[hybrid DFT (HSE06)] hexagonal close-packed Zn: cell volume per atom = 15.3 Å³/atom [observed: volume = 15.21 Å³/atom (diffraction)]
[DFT (r2SCAN)] beta-HfB2O5: crystal cohesive energy = 7.16 eV atom⁻¹
[DFT-PBEsol] sillenite-type Bi12SiO20: lattice parameter a = 10.077 Å [observed: a = 10.1 Å (cubic, single crystal)]
[DFT-PBEsol] Sc5Si3 (space group P6_3/mcm): lattice parameter a = 7.826 Å, cell length c = 5.751 Å [observed: a = 7.861, c = 5.812 Å (cell quoted from ICSD entry 23932)]